DFT results

According to BLYP, trigonal Sn<sub>3</sub>CuNi (P3m1) has a computed bandgap energy of 0.00 eV.

At the MACE-MPA-0 (machine-learned potential) level, MgZn6O7 (Imm2) shows a cell volume per atom of 12.4 Å3/atom.

According to DFT-PBEsol, monoclinic ordered Cd<sub>0.5</sub>Zn<sub>0.5</sub>S (Pm) (+0.75% (001) biaxial strain) has a cell volume per atom of 22.1 Å3/atom.

At the GFN1-xTB (tight binding) level, orthorhombic ordered PbS<sub>0.25</sub>Se<sub>0.75</sub> (Pmm2) (initialized in orthorhombic Pmm2) (remark: without LO-TO splitting) shows a top zone-centre optical mode of 234 1/cm.

At the PET-MAD-S 1.6 (machine-learned potential) level, TiNbAlC (P-6m2) shows a bulk modulus K of 155 GPa. In experiments on TiNbAlC (alloy, P63/mmc), the bulk modulus is 183 GPa (synchrotron XRD in diamond anvil cell).

According to DFT (LDA), orthorhombic ordered Sn<sub>0.125</sub>Si<sub>0.875</sub> (Amm2) (+2% (001) biaxial strain) has a lowest zone-centre optic mode frequency (negative when imaginary) of 67.34 1/cm.

At the DFT (LDA) level, InGa3As4 (Amm2) (+4.5% biaxial strain in the (001) plane) shows a cell volume per atom of 24.7 Å3/atom.

According to DFT-PBE, L12 PtPd<sub>3</sub> has an electronic DOS in a window of about ±0.2 eV centered on the Fermi energy of 1.994 states/eV per atom, an average band velocity magnitude at E<sub>F</sub> of 2.635 10⁵ m/s, a VRH shear modulus G of 51.58 GPa, a Young's modulus (Voigt–Reuss–Hill average) of 141.8 GPa, a stiffness matrix element C11 of 231.5 GPa and a stiffness matrix element C12 of 168.1 GPa.

At the PBE+D3(BJ) level, rhombohedral zinc metagermanate (R3m) shows an electronic DOS in a window of about ±0.2 eV centered on the Fermi energy of 0.152 states/eV per atom.

According to DFT-PBE, cubic Ba2NdIn (Fm-3m) (fixed Sr2NdIn cell) has an electronic DOS in a window of about ±0.2 eV centered on the Fermi energy of 2.349 states/eV per atom, an average band velocity magnitude at E<sub>F</sub> of 1.260 10⁵ m/s, a spin polarisation near the Fermi level of 60.06 % and a largest single-site spin moment (m<sub>max</sub>) of 3.412 μB.

According to DFT-PBE, monoclinic Ir<sub>3</sub>WO<sub>8</sub> (C2/m) (+0.75% (100) biaxial strain) has an electronic DOS in a window of about ±0.4 eV centered on the Fermi energy of 0.420 states/eV per atom.

At the DFT-PBEsol level, gamma′-PdFe<sub>3</sub>N shows a magnetic moment per atom of 1.59 μB/atom.

At the DFT-HSE06 level, a sheet of InTe shows a computed minimum direct energy gap of 2.464 eV.

At the LAK level, rhombohedral ordered Si<sub>0.5</sub>Ge<sub>0.5</sub> (R-3m) (+3% (10-10) biaxial strain) shows a total energy per atom referenced to zero strain of 22.73 meV per atom and an average in-plane stress (tensile positive) of 5.189 GPa.

According to vdW-DF, Be2SnSiN4 (Aem2) (remark: doubtful: it includes the strain energy of another functional's geometry) has a relative energy E<sub>rel</sub> (reference: I-4 ordering) of 45.62 meV per atom.

According to PET-OMAD-S (machine-learned potential), tetragonal Pt<sub>2</sub>PbS<sub>2</sub>Te (P-4m2) (+0.8% (100) biaxial strain) has a total energy per atom referenced to zero strain of 1.016 meV per atom and an average in-plane stress (tensile positive) of 0.820 GPa.